Crystal & Space group & Case & Method & Remark & Result & experiment \\
\hline
VZr$_{2}$Si$_{2}$ & #127 & - & r²SCAN & - & a-axis length 6.671 Å; unit-cell parameter c 3.807 Å; density 5.675 g cm⁻³; average nearest-neighbor distance 2.553 Å; separation of the closest pair of atoms 2.411 Å & - \\
rock-salt NbC & - & - & r²SCAN & - & a-axis length 13.45 Å & a = 4.47 Å (298 K) \\
L21 Co$_{2}$MnSi & - & - & GGA-PBEsol & - & a-axis length 5.560 Å & a = 5.65 Å (polycrystal, X-ray diffraction) \\
CoWZrSi$_{2}$ & #119 & Mn substituting for W ($\mathrm{Mn_{W}}$), on 1 of 5 sublattice sites & GGA-PBEsol & - & a-axis length 3.756 Å; unit-cell parameter c 10.43 Å; average nearest-neighbor distance at the 8-coordinate dopant site 2.459 Å; relative change in volume per atom -1.411 % & - \\
ramsdellite-type TiO$_{2}$ & - & W substituting for Ti ($\mathrm{W_{Ti}}$), on 1 of 8 sublattice sites & r²SCAN & - & a-axis length 9.496 Å; cell parameter along the b axis 2.969 Å; unit-cell parameter c 4.895 Å; average nearest-neighbor distance at the 6-coordinate dopant site 1.980 Å; relative change in volume per atom 1.486 % & - \\
Ag2In2SSe3 & C2 & Sb substituting for S, 1 in 4 & r²SCAN & - & a-axis length 13.42 Å; cell parameter along the b axis 6.113 Å; unit-cell parameter c 6.058 Å; average nearest-neighbor distance at the 4-coordinate dopant site 2.737 Å; relative change in volume per atom 1.809 % & - \\
Pt5SnP & P4/mmm & Pd substituting for Pt (11-fold site), 1 in 20 & r²SCAN & - & a-axis length 3.956 Å; unit-cell parameter c 7.100 Å; average nearest-neighbor distance at the 2-coordinate dopant site 2.466 Å; relative change in volume per atom -0.077 % & - \\
CaAg2Ge2 & Fmmm & - & r²SCAN & - & a-axis length 6.102 Å; cell parameter along the b axis 6.118 Å; unit-cell parameter c 10.91 Å; density 6.541 g cm⁻³; average nearest-neighbor distance 2.673 Å; mean Ge–neighbor distance (5 nearest neighbors) 2.597 Å & - \\
Sr6TaO8 & Fm-3m & Ca substituting for Sr, 1 in 12 & r²SCAN & - & a-axis length 10.13 Å; average nearest-neighbor distance at the 6-coordinate dopant site 2.474 Å; relative change in volume per atom -1.549 % & - \\
Al$_{7}$GaN$_{4}$P$_{4}$ & #8 & - & r²SCAN & - & a-axis length 5.999 Å; cell parameter along the b axis 3.463 Å; unit-cell parameter c 23.25 Å & - \\
InPd$_{6}$V & #123 & Ti substituting for vanadium ($\mathrm{Ti_{V}}$), on 1 of 4 sublattice sites & r²SCAN & doubtful & a-axis length 3.940 Å; unit-cell parameter c 7.896 Å; average nearest-neighbor distance at the 12-coordinate dopant site 2.750 Å; relative change in volume per atom 0.225 % & - \\
Ga$_{2}$S$_{2}$Te & #109 & Ca substituting for Ga ($\mathrm{Ca_{Ga}}$), 6.25% Ca doping & r²SCAN & - & a-axis length 7.203 Å; unit-cell parameter c 10.37 Å; average nearest-neighbor distance at the 4-coordinate dopant site 2.794 Å; relative change in volume per atom 3.151 % & - \\